We ran LDA on trigonal C<sub>3</sub>GeSi<sub>3</sub>Sn [P3m1] and found that its volume is 13.6 Å³ per atom.
We ran PET-OMAD-S (machine-learned potential) on Pt6TaGeSi [P-6] and found that its bulk modulus is 213 GPa.
We ran PBEsol on a neutral Si vacancy (site 1 of 2) in GeSiO4 [Pmmm] (36-atom cell) (remark: doubtful: the moment doesn't fit the electron count, so bands are partly filled on this k-mesh) and found that its net spin moment of the cell is 3.86 μB and its largest spin moment on one atom is 0.404 μB.
When monoclinic LiNbO<sub>3</sub> [C2/m] is calculated with LAK (remark: doubtful: it includes the strain energy of another functional's geometry), the formation energy is -2.69 eV per atom. Experiment gives LiNbO3 (rhombohedral, R3c) a formation enthalpy of -2.782 eV/atom (powder, 298 K, oxide melt solution calorimetry with thermochemical cycle).
When Ge substituting for Sb in trigonal In<sub>3</sub>P<sub>2</sub>Sb [P3m1] (1-in-4 replacement) is calculated with r2SCAN (remark: doubtful: the moment doesn't fit the electron count, so bands are partly filled on this k-mesh), the net spin moment of the cell is 0.555 μB and the largest spin moment on one atom is 0.086 μB.
We ran SevenNet-l3i5 (machine-learned potential) on neutral C in an interstitial position in tetragonal Pt [I4/mmm] (-1% biaxial (001) strain, 27-atom supercell, elemental reference states) and found that its formation energy is 2.68 eV.
We ran PBE on cubic FeIr<sub>3</sub>(111) [Pm-3m] (4.3 Å thin film) (remark: doubtful) and found that its density of states within about 0.2 eV of the Fermi level is 1.981 states/eV per atom.
When rhombohedral GeSb<sub>2</sub>Se<sub>2</sub>Te<sub>2</sub> [R3m] is calculated with rev-vdW-DF2 (remark: doubtful: the gap is so narrow that the bands may be inverted), the hole mass (harmonic mean over directions) is 0.721 m_e.
When body-centered tetragonal In is calculated with PBE, the volume is 27.5 Å³ per atom. In experiments on it, the volume is 26.02 Å³/atom (diffraction).
We ran PBE+D3(BJ) on a two-dimensional crystal of monoclinic HfSe<sub>4</sub>Sn [C2/m] (1L nanosheet) and found that its hole mass (harmonic mean over directions) is 0.267 m_e.
We ran PBE on tetragonal CuLaOSe(100) [P4/nmm] (8.1 Å thin film) and found that its electron affinity is 2.22 eV.
We ran rev-vdW-DF2 on a two-dimensional crystal of rhombohedral Bi<sub>2</sub>SeTe<sub>2</sub> [R-3m] (1L nanosheet) and found that its ionization energy is 5.53 eV.
When a two-dimensional crystal of 2H-S<sub>2</sub>Sn (3 monolayers) is calculated with r2SCAN, the electron affinity is 5.20 eV. Measurements on S2Sn (P-3m1) find an electron affinity of 4.16 eV (single crystal, 300 K, slight surface contamination, possible band bending, XPS and IPES).
When orthorhombic Ga<sub>2</sub>Li<sub>2</sub>SeTe<sub>3</sub> [Fmm2] is calculated with PET-OMat-S (machine-learned potential), the bulk modulus is 30 GPa.
We ran LDA on a two-dimensional crystal of hexagonal BN [P-6m2] (4 monolayers) and found that its cleavage energy is 0.34 J/m².
We ran PBEsol on C49-Si<sub>2</sub>Ti(100) (5.3 Å thin film) and found that its surface energy is 2.32 J/m².
When a neutral Te interstitial in NaSbTe2 [R-3m] (28-atom cell) is calculated with PBEsol, the calculated widest gap near the Fermi level is 0.577 eV and the calculated gap between filled and empty levels is 0.577 eV. Measurements on undoped NaSbTe2 (alloy, Fm-3m) find a band gap of 0.47 eV.
When a slab cut parallel to the (11-20) plane of CHfW (approximately 8 Å thick, with Zr on the outermost Hf sites) is calculated with PBE, the mean distance to the nearest neighbour is 2.116 Å, the height between the outermost atoms is 6.464 Å and the distance from a replaced site to the nearest atom of the rest of the film is 2.202 Å.
We ran PBEsol on a neutral Cs vacancy (site 1 of 2) in Cs2Mg2Br3I3 [P-6m2] (30-atom cell) and found that its mean outward shift of the defect site's first shell of neighbours is 0.056 Å and its largest shift of a host atom is 0.136 Å.
We ran PBE on a substitutional Mn atom (site 1 of 2) in R8 Ge (doped with 6.25% manganese and biaxially strained by +2.4% in the (0001) plane) and found that its density of states within about 0.4 eV of the Fermi level is 0.273 states/eV per atom, its spin polarisation near the Fermi level is 14.91 %, its net spin moment of the cell is 3.189 μB and its largest spin moment on one atom is 3.272 μB.
When rhombohedral AgSbTe<sub>2</sub> is calculated with revPBE+D3(BJ), the formation energy is -0.09 eV per atom. In the lab, AgSbTe2 (Fm-3m) shows a formation enthalpy of -44.5 kJ/mol (298 K, EMF).
We ran PBE on a neutral missing W atom in trigonal MoS<sub>2</sub>Te<sub>2</sub>W [P3m1] (24-atom host supercell, chemical potentials taken from the elemental phases) (remark: doubtful: it includes the strain energy of another functional's geometry) and found that its formation energy is 2.92 eV.
When the (010) surface of Ti2SiGe [P-6m2] (5.2 Å film) is calculated with r2SCAN (remark: doubtful: it includes the strain energy of another functional's geometry), the surface energy is 1.79 J/m².
When orthorhombic Mn<sub>2</sub>NiPt(110) [Pmmm] (6.2 Å thin film) is calculated with LDA (remark: doubtful), the work function is 5.58 eV.
When a slab cut parallel to the (110) plane of O<sub>2</sub>Si (roughly 12 angstroms thick) is calculated with PBE, the electron affinity is 4.33 eV.
We ran PBE on the (11-20) surface of CoAg [P-6m2] (8.0 Å film) (remark: doubtful: it includes the strain energy of another functional's geometry) and found that its surface energy is 1.16 J/m².
When a slab cut parallel to the (100) plane of HNaS (thickness ≈ 11 Å, indices referred to the ordered cell, Li substituted for the outermost Na) is calculated with HSE06@PBE, the electron affinity is 2.28 eV.
We ran r2SCAN on an atomically thin sheet of In4Te2SeS [No. 8] (2 layers) and found that its calculated smallest direct gap is 1.089 eV.
When N substituting for O (site 4 of 8) in monoclinic ordered Ta<sub>1.5</sub>Nb<sub>0.5</sub>O<sub>5</sub> [Cm] (10% N doping) is calculated with PBEsol, the calculated widest gap near the Fermi level is 0.661 eV and the calculated gap between filled and empty levels is 0.000 eV.
When a neutral O vacancy (site 1 of 2) in GaAl3O6 [R3] (40-atom cell) is calculated with PBE, the mean outward shift of the defect site's first shell of neighbours is -0.067 Å and the largest shift of a host atom is 0.545 Å.
When tetragonal ordered Hf<sub>0.5</sub>Zr<sub>0.5</sub>Zn(110) [P4mm] (6.5 Å thin film) is calculated with PBE, the density of states within about 0.2 eV of the Fermi level is 1.143 states/eV per atom.
We ran PBE on the (010) surface of TiVSi4 [Amm2] (8.7 Å film) and found that its work function is 4.43 eV.